Computed values

With r²SCAN with spin–orbit coupling, we obtain for C7H8N2O2 (space group Cc) a r2SCAN gap with the coupling of 2.05 eV. Measurements on it find an optical gap of 2.49 eV (powder, diffuse reflectance).
Calculations on C12H13N3O6 (space group P21) with r²SCAN with spin–orbit coupling yield a r2SCAN gap with the coupling of 2.24 eV.
Calculations on monoclinic thallium(I) perrhenate with r²SCAN with spin–orbit coupling yield a r2SCAN gap with the coupling of 3.46 eV.
Calculations on NiIn10S10 (space group Pbam) with r²SCAN with spin–orbit coupling yield a r2SCAN gap with the coupling of 0.15 eV.